rhombohedral zinc metatitanate [R3c, rhombohedral], temperature: 300 / Boltzmann equation in PET-MAD, on a structure that the potential relaxed and DFT didn't / share of the lattice thermal conductivity that is tunnelling between modes at 300 K by the Boltzmann equation in a learned potential: 11.30 % / share of the heat-carrying phonons' scattering that is by four-phonon collisions at 300 K by the Boltzmann equation in a learned potential: 9.9 % / free path beyond which half of the heat is carried at 300 K by the Boltzmann equation in a learned potential: 27.7 nm / lattice thermal conductivity along a at 300 K by the Boltzmann equation in a learned potential: 5.18 W/(m K) / lattice thermal conductivity along b at 300 K by the Boltzmann equation in a learned potential: 5.18 W/(m K) / lattice thermal conductivity along c at 300 K by the Boltzmann equation in a learned potential: 5.58 W/(m K)
monoclinic In$_5$P$_3$S$_3$ [Cm, monoclinic], temperature: 300 / Boltzmann equation in PET-MAD, on a structure that the potential relaxed and DFT didn't / share of the lattice thermal conductivity that is tunnelling between modes at 300 K by the Boltzmann equation in a learned potential: 0.72 % / share of the heat-carrying phonons' scattering that is by four-phonon collisions at 300 K by the Boltzmann equation in a learned potential: 10.1 % / free path beyond which half of the heat is carried at 300 K by the Boltzmann equation in a learned potential: 239.0 nm / lattice thermal conductivity along a at 300 K by the Boltzmann equation in a learned potential: 10.06 W/(m K) / lattice thermal conductivity along b at 300 K by the Boltzmann equation in a learned potential: 8.43 W/(m K) / lattice thermal conductivity along c at 300 K by the Boltzmann equation in a learned potential: 9.78 W/(m K)
tetragonal Ag$_2$ZnGeTe$_4$ [I$\bar{4}$, tetragonal], temperature: 300 / Boltzmann equation in PET-MAD, on a structure that the potential relaxed and DFT didn't / share of the lattice thermal conductivity that is tunnelling between modes at 300 K by the Boltzmann equation in a learned potential: 4.27 % / share of the heat-carrying phonons' scattering that is by four-phonon collisions at 300 K by the Boltzmann equation in a learned potential: 19.1 % / free path beyond which half of the heat is carried at 300 K by the Boltzmann equation in a learned potential: 78.8 nm / lattice thermal conductivity along a at 300 K by the Boltzmann equation in a learned potential: 1.84 W/(m K) / lattice thermal conductivity along b at 300 K by the Boltzmann equation in a learned potential: 1.84 W/(m K) / lattice thermal conductivity along c at 300 K by the Boltzmann equation in a learned potential: 1.82 W/(m K)
CdGa2S4 [I-4], temperature: 300 / Boltzmann equation in PET-MAD, on a structure that the potential relaxed and DFT didn't / share of the lattice thermal conductivity that is tunnelling between modes at 300 K by the Boltzmann equation in a learned potential: 0.86 % / share of the heat-carrying phonons' scattering that is by four-phonon collisions at 300 K by the Boltzmann equation in a learned potential: 9.5 % / free path beyond which half of the heat is carried at 300 K by the Boltzmann equation in a learned potential: 132.1 nm / lattice thermal conductivity along a at 300 K by the Boltzmann equation in a learned potential: 7.49 W/(m K) / lattice thermal conductivity along b at 300 K by the Boltzmann equation in a learned potential: 7.49 W/(m K) / lattice thermal conductivity along c at 300 K by the Boltzmann equation in a learned potential: 7.27 W/(m K)
monoclinic Cs$_2$GeTe$_4$ [P2$_1$/c, monoclinic], temperature: 300 / Boltzmann equation in PET-MAD, on a structure that the potential relaxed and DFT didn't / share of the lattice thermal conductivity that is tunnelling between modes at 300 K by the Boltzmann equation in a learned potential: 45.50 % / share of the heat-carrying phonons' scattering that is by four-phonon collisions at 300 K by the Boltzmann equation in a learned potential: 13.7 % / free path beyond which half of the heat is carried at 300 K by the Boltzmann equation in a learned potential: 7.4 nm / lattice thermal conductivity along a at 300 K by the Boltzmann equation in a learned potential: 0.20 W/(m K) / lattice thermal conductivity along b at 300 K by the Boltzmann equation in a learned potential: 0.22 W/(m K) / lattice thermal conductivity along c at 300 K by the Boltzmann equation in a learned potential: 0.24 W/(m K)
AgIn2PS2 [I-4m2], temperature: 300 / Boltzmann equation in PET-MAD, on a structure that the potential relaxed and DFT didn't / share of the lattice thermal conductivity that is tunnelling between modes at 300 K by the Boltzmann equation in a learned potential: 6.84 % / share of the heat-carrying phonons' scattering that is by four-phonon collisions at 300 K by the Boltzmann equation in a learned potential: 32.7 % / free path beyond which half of the heat is carried at 300 K by the Boltzmann equation in a learned potential: 7.0 nm / lattice thermal conductivity along a at 300 K by the Boltzmann equation in a learned potential: 1.61 W/(m K) / lattice thermal conductivity along b at 300 K by the Boltzmann equation in a learned potential: 1.61 W/(m K) / lattice thermal conductivity along c at 300 K by the Boltzmann equation in a learned potential: 0.61 W/(m K)
rhombohedral Ca$_4$TeSe$_3$ [R3m, rhombohedral], temperature: 300, grain: 20 / Boltzmann equation in PET-MAD, on a structure that the potential relaxed and DFT didn't / share of the lattice thermal conductivity that is tunnelling between modes at 300 K by the Boltzmann equation in a learned potential: 1.94 % / share of the heat-carrying phonons' scattering that is by four-phonon collisions at 300 K by the Boltzmann equation in a learned potential: 12.3 % / free path beyond which half of the heat is carried at 300 K by the Boltzmann equation in a learned potential: 22.6 nm / lattice thermal conductivity along a at 300 K by the Boltzmann equation in a learned potential: 4.58 W/(m K) / lattice thermal conductivity along b at 300 K by the Boltzmann equation in a learned potential: 4.58 W/(m K) / lattice thermal conductivity along c at 300 K by the Boltzmann equation in a learned potential: 2.02 W/(m K)
tetragonal Ag$_2$ZnSiTe$_4$ [I$\bar{4}$2m, tetragonal], temperature: 300 / Boltzmann equation in PET-MAD, on a structure that the potential relaxed and DFT didn't / share of the lattice thermal conductivity that is tunnelling between modes at 300 K by the Boltzmann equation in a learned potential: 4.30 % / share of the heat-carrying phonons' scattering that is by four-phonon collisions at 300 K by the Boltzmann equation in a learned potential: 18.7 % / free path beyond which half of the heat is carried at 300 K by the Boltzmann equation in a learned potential: 49.0 nm / lattice thermal conductivity along a at 300 K by the Boltzmann equation in a learned potential: 2.11 W/(m K) / lattice thermal conductivity along b at 300 K by the Boltzmann equation in a learned potential: 2.11 W/(m K) / lattice thermal conductivity along c at 300 K by the Boltzmann equation in a learned potential: 1.65 W/(m K)
trigonal InGeTe$_3$ [P$\bar{3}$1m, trigonal], temperature: 300 / Boltzmann equation in PET-MAD, on a structure that the potential relaxed and DFT didn't / share of the lattice thermal conductivity that is tunnelling between modes at 300 K by the Boltzmann equation in a learned potential: 5.64 % / share of the heat-carrying phonons' scattering that is by four-phonon collisions at 300 K by the Boltzmann equation in a learned potential: 7.1 % / free path beyond which half of the heat is carried at 300 K by the Boltzmann equation in a learned potential: 33.2 nm / lattice thermal conductivity along a at 300 K by the Boltzmann equation in a learned potential: 2.14 W/(m K) / lattice thermal conductivity along b at 300 K by the Boltzmann equation in a learned potential: 2.14 W/(m K) / lattice thermal conductivity along c at 300 K by the Boltzmann equation in a learned potential: 0.64 W/(m K) [measured: InGeTe3 (R-3): thermal conductivity = 1.083 W/(m K) (polycrystal, 300 K, less the electrons' part, total conductivity less the Wiedemann-Franz electronic part)]
MgInGaSe4 [I-4], temperature: 300 / Boltzmann equation in PET-MAD, on a structure that the potential relaxed and DFT didn't / share of the lattice thermal conductivity that is tunnelling between modes at 300 K by the Boltzmann equation in a learned potential: 1.00 % / share of the heat-carrying phonons' scattering that is by four-phonon collisions at 300 K by the Boltzmann equation in a learned potential: 9.0 % / free path beyond which half of the heat is carried at 300 K by the Boltzmann equation in a learned potential: 88.3 nm / lattice thermal conductivity along a at 300 K by the Boltzmann equation in a learned potential: 5.05 W/(m K) / lattice thermal conductivity along b at 300 K by the Boltzmann equation in a learned potential: 5.05 W/(m K) / lattice thermal conductivity along c at 300 K by the Boltzmann equation in a learned potential: 7.32 W/(m K)
powellite (calcium molybdate), temperature: 300 / Boltzmann equation in PET-MAD, on a structure that the potential relaxed and DFT didn't / share of the lattice thermal conductivity that is tunnelling between modes at 300 K by the Boltzmann equation in a learned potential: 11.47 % / share of the heat-carrying phonons' scattering that is by four-phonon collisions at 300 K by the Boltzmann equation in a learned potential: 6.3 % / free path beyond which half of the heat is carried at 300 K by the Boltzmann equation in a learned potential: 11.9 nm / lattice thermal conductivity along a at 300 K by the Boltzmann equation in a learned potential: 3.62 W/(m K) / lattice thermal conductivity along b at 300 K by the Boltzmann equation in a learned potential: 3.62 W/(m K) / lattice thermal conductivity along c at 300 K by the Boltzmann equation in a learned potential: 3.12 W/(m K) [measured: thermal conductivity = 3.95 W/(m K) (in the basal plane, 295 K, quoted from Flournoy and Brixner 1965), thermal conductivity = 3.8 W/(m K) (tetragonal, along c, 300 K)]
FeAl2O4 [Fd-3m], temperature: 300 / Boltzmann equation in PET-OMat, on a structure that the potential relaxed and DFT didn't / share of the lattice thermal conductivity that is tunnelling between modes at 300 K by the Boltzmann equation in a learned potential: 6.00 % / share of the heat-carrying phonons' scattering that is by four-phonon collisions at 300 K by the Boltzmann equation in a learned potential: 4.0 % / free path beyond which half of the heat is carried at 300 K by the Boltzmann equation in a learned potential: 47.9 nm / lattice thermal conductivity along a at 300 K by the Boltzmann equation in a learned potential: 14.62 W/(m K) / lattice thermal conductivity along b at 300 K by the Boltzmann equation in a learned potential: 14.62 W/(m K) / lattice thermal conductivity along c at 300 K by the Boltzmann equation in a learned potential: 14.62 W/(m K)
trigonal Ca$_2$MnO$_3$ [P$\bar{3}$m1, trigonal], temperature: 300 / Boltzmann equation in PET-OMat, on a structure that the potential relaxed and DFT didn't / share of the lattice thermal conductivity that is tunnelling between modes at 300 K by the Boltzmann equation in a learned potential: 5.70 % / share of the heat-carrying phonons' scattering that is by four-phonon collisions at 300 K by the Boltzmann equation in a learned potential: 12.0 % / free path beyond which half of the heat is carried at 300 K by the Boltzmann equation in a learned potential: 9.4 nm / lattice thermal conductivity along a at 300 K by the Boltzmann equation in a learned potential: 7.64 W/(m K) / lattice thermal conductivity along b at 300 K by the Boltzmann equation in a learned potential: 7.64 W/(m K) / lattice thermal conductivity along c at 300 K by the Boltzmann equation in a learned potential: 5.90 W/(m K)
orthorhombic MgCd$_2$Se$_3$ [Imm2, orthorhombic], temperature: 300 / Boltzmann equation in PET-MAD, on a structure that the potential relaxed and DFT didn't / share of the lattice thermal conductivity that is tunnelling between modes at 300 K by the Boltzmann equation in a learned potential: 1.00 % / share of the heat-carrying phonons' scattering that is by four-phonon collisions at 300 K by the Boltzmann equation in a learned potential: 20.0 % / free path beyond which half of the heat is carried at 300 K by the Boltzmann equation in a learned potential: 150.6 nm / lattice thermal conductivity along a at 300 K by the Boltzmann equation in a learned potential: 6.22 W/(m K) / lattice thermal conductivity along b at 300 K by the Boltzmann equation in a learned potential: 5.19 W/(m K) / lattice thermal conductivity along c at 300 K by the Boltzmann equation in a learned potential: 5.72 W/(m K)
PbTiO3 [P4mm], temperature: 300 / Boltzmann equation in PET-OMat, on a structure that the potential relaxed and DFT didn't / share of the lattice thermal conductivity that is tunnelling between modes at 300 K by the Boltzmann equation in a learned potential: 13.09 % / share of the heat-carrying phonons' scattering that is by four-phonon collisions at 300 K by the Boltzmann equation in a learned potential: 16.6 % / free path beyond which half of the heat is carried at 300 K by the Boltzmann equation in a learned potential: 12.2 nm / lattice thermal conductivity along a at 300 K by the Boltzmann equation in a learned potential: 5.18 W/(m K) / lattice thermal conductivity along b at 300 K by the Boltzmann equation in a learned potential: 5.18 W/(m K) / lattice thermal conductivity along c at 300 K by the Boltzmann equation in a learned potential: 2.19 W/(m K) [measured: thermal conductivity = 5.03 W/(m K) (300 K), thermal conductivity = 2 W/(m K) (single crystal)]
InAlSb2 [R3m], temperature: 300, grain: 20 / Boltzmann equation in PET-MAD, on a structure that the potential relaxed and DFT didn't / share of the lattice thermal conductivity that is tunnelling between modes at 300 K by the Boltzmann equation in a learned potential: 0.43 % / share of the heat-carrying phonons' scattering that is by four-phonon collisions at 300 K by the Boltzmann equation in a learned potential: 19.8 % / free path beyond which half of the heat is carried at 300 K by the Boltzmann equation in a learned potential: 150.6 nm / lattice thermal conductivity along a at 300 K by the Boltzmann equation in a learned potential: 15.25 W/(m K) / lattice thermal conductivity along b at 300 K by the Boltzmann equation in a learned potential: 15.25 W/(m K) / lattice thermal conductivity along c at 300 K by the Boltzmann equation in a learned potential: 12.19 W/(m K)
orthorhombic Mg$_2$SnSiN$_4$ [Pmn2$_1$, orthorhombic], temperature: 300 / Boltzmann equation in PET-MAD, on a structure that the potential relaxed and DFT didn't / share of the lattice thermal conductivity that is tunnelling between modes at 300 K by the Boltzmann equation in a learned potential: 0.37 % / share of the heat-carrying phonons' scattering that is by four-phonon collisions at 300 K by the Boltzmann equation in a learned potential: 1.8 % / free path beyond which half of the heat is carried at 300 K by the Boltzmann equation in a learned potential: 379.5 nm / lattice thermal conductivity along a at 300 K by the Boltzmann equation in a learned potential: 45.19 W/(m K) / lattice thermal conductivity along b at 300 K by the Boltzmann equation in a learned potential: 36.08 W/(m K) / lattice thermal conductivity along c at 300 K by the Boltzmann equation in a learned potential: 44.47 W/(m K)
Cr2SiO4 [Fddd], temperature: 300 / Boltzmann equation in PET-OMat, on a structure that the potential relaxed and DFT didn't / share of the lattice thermal conductivity that is tunnelling between modes at 300 K by the Boltzmann equation in a learned potential: 9.84 % / share of the heat-carrying phonons' scattering that is by four-phonon collisions at 300 K by the Boltzmann equation in a learned potential: 16.5 % / free path beyond which half of the heat is carried at 300 K by the Boltzmann equation in a learned potential: 13.5 nm / lattice thermal conductivity along a at 300 K by the Boltzmann equation in a learned potential: 5.19 W/(m K) / lattice thermal conductivity along b at 300 K by the Boltzmann equation in a learned potential: 2.90 W/(m K) / lattice thermal conductivity along c at 300 K by the Boltzmann equation in a learned potential: 8.59 W/(m K)